DFT results

- delta-tungsten mononitride (P-6m2): PBE bulk modulus 375 GPa [measured: bulk modulus 342 GPa (powder, hydrostatic volume compression)]
- ordered In0.5Al0.5P (P3m1), on the lattice of GaAlP2: PBEsol bulk modulus 121 GPa
- PtNiSi (P63/mmc): PET-OMat-S (machine-learned potential) bulk modulus 201 GPa
- ordered GaP0.25As0.75 (Amm2): PET-MAD-S 1.6 (machine-learned potential) bulk modulus 66 GPa
- LiGaF4 (P-43m): PBE bulk modulus 40 GPa
- LaScO3 (C2/m): MACE-MPA-0 (machine-learned potential) bulk modulus 111 GPa
- LaBi2TiO6 (R3): PET-OMat-S (machine-learned potential) bulk modulus 88 GPa
- BiAl3O6 (R3): SevenNet-0 (machine-learned potential) bulk modulus 159 GPa
- Sr2HfGeO6 (Fm-3m): MACE-MPA-0 (machine-learned potential) bulk modulus 165 GPa
- ordered Sn0.25Si0.75C (P-43m): r²SCAN bulk modulus 201 GPa
- In6P3As2Sb (P-4m2): PBEsol bulk modulus 58 GPa
- RbAlH4 (I-4m2): PBEsol bulk modulus 11 GPa